With PBE0@PBE, we obtain for wurtzite MgTe in P63mc a calculated VBM–CBM gap of 3.8 eV. As measured, it has a band gap of 3.49 eV (β, wurtzite, direct).
Calculations on monoclinic GeSiO<sub>4</sub> in C2 (-0.75% isotropic strain within the (001) plane) with HSE06@PBE yield a calculated VBM–CBM gap of 6.1 eV.
With hybrid DFT (HSE06), we obtain for tetragonal zirconium titanate in I-4m2 (-3% isotropic strain within the (001) plane) a calculated VBM–CBM gap of 4.0 eV. When unstrained ZrTiO4 (alloy, Pbcn) is measured, the band gap is 3.65 eV (diffuse reflectance at room temperature).
With DFT-PBEsol, we obtain for a two-dimensional (2D) nanosheet of InGaS<sub>2</sub> (under an in-plane biaxial strain of -1.5%) a calculated VBM–CBM gap of 2.3 eV.
With PBEsol0, we obtain for tetragonal BaAl<sub>2</sub>TiO<sub>6</sub> in P4/mmm a calculated VBM–CBM gap of 2.0 eV.
With hybrid DFT (HSE06), we obtain for trigonal Cs<sub>2</sub>AgCrCl<sub>6</sub> in P-3m1 (ε_[11-20] = -1%, uniaxial) a calculated VBM–CBM gap of 3.1 eV.
With hybrid DFT (HSE06), we obtain for trigonal GaAlN<sub>2</sub> in P3m1 a calculated VBM–CBM gap of 4.1 eV.
Calculations on orthorhombic B<sub>4</sub>N<sub>3</sub>P in Pmm2 with r2SCAN+D3(BJ) yield a calculated VBM–CBM gap of 0.7 eV.
With DFT-PBEsol, we obtain for a two-dimensional (2D) nanosheet of WMo<sub>2</sub>S<sub>6</sub> (under an in-plane biaxial strain of +0.8%) a calculated VBM–CBM gap of 1.7 eV.
Calculations on rhombohedral AlBN<sub>2</sub> in R3m (+1% isotropic strain within the (0001) plane) with TPSS yield a calculated VBM–CBM gap of 3.2 eV.
With DFT-PBEsol, we obtain for cubic Ba<sub>2</sub>YPaO<sub>6</sub> in Fm-3m (P = 10 GPa) a calculated VBM–CBM gap of 3.6 eV.
Calculations on rhombohedral Na<sub>2</sub>MgC<sub>2</sub>O<sub>6</sub> in R-3 with LAK yield a calculated VBM–CBM gap of 5.3 eV.
Calculations on rock-salt LaSe in Fm-3m (at 3 GPa) with rev-vdW-DF2 yield a calculated VBM–CBM gap of 0.0 eV. Experiment gives LaSe (NaCl type, Fm-3m) at ambient pressure a band gap of 0 eV (a metal, no gap).
Calculations on tetragonal Ir<sub>5</sub>Sn<sub>7</sub> in I4mm with WC yield a calculated VBM–CBM gap of 0.0 eV.
Calculations on orthorhombic HfWO<sub>5</sub> in Pmn2<sub>1</sub> (ε_[100] = -3.6%, uniaxial) with HSE06@PBE yield a calculated VBM–CBM gap of 2.7 eV.
With optB88-vdW, we obtain for tetragonal tin monoxide a calculated VBM–CBM gap of 0.5 eV. Measurements on SnO (P4/nmm) find a band gap of 0.7 eV (indirect, approximate).
With rev-vdW-DF2, we obtain for VPtTe4 in P2/m (at 8 GPa) a calculated VBM–CBM gap of 0.0 eV.
With DFT-PBE, we obtain for monoclinic TaVO<sub>5</sub> in P2/m a calculated VBM–CBM gap of 0.2 eV.
With HSE06@PBE, we obtain for trigonal B<sub>2</sub>AsSb in P3m1 (-0.8% isotropic strain within the (0001) plane) a calculated VBM–CBM gap of 1.2 eV.
With r2SCAN0, we obtain for CdI2-type hafnium diselenide (+1.5% isotropic strain within the (0001) plane) a calculated VBM–CBM gap of 1.9 eV. Experimentally, unstrained HfSe2 (P-3m1) has a band gap of 1.1 eV.
Calculations on hexagonal Y<sub>2</sub>MnCoO<sub>6</sub> in P-6m2 (-1% isotropic strain within the (11-20) plane) with DFT-PBEsol (remark: not the ground state) yield a calculated VBM–CBM gap of 0.0 eV.
Calculations on rhombohedral In<sub>2</sub>Al<sub>3</sub>P<sub>2</sub>As<sub>3</sub> in R3m (-1.5% isotropic strain within the (11-20) plane) with SCAN yield a calculated VBM–CBM gap of 1.1 eV.
With HSE06@PBE, we obtain for α-aluminum hydride (P = 4.5 GPa) a calculated VBM–CBM gap of 3.9 eV. In experiments on AlH3 (R-3c) at ambient pressure, the optical gap is 3.72 eV (powder, UV-vis diffuse reflectance absorption edge).
With vdW-DF2, we obtain for orthorhombic TiHf<sub>2</sub>NbO<sub>8</sub> in Cmm2 (sheared by +3% between the [001] and [100] axes) a calculated VBM–CBM gap of 0.0 eV.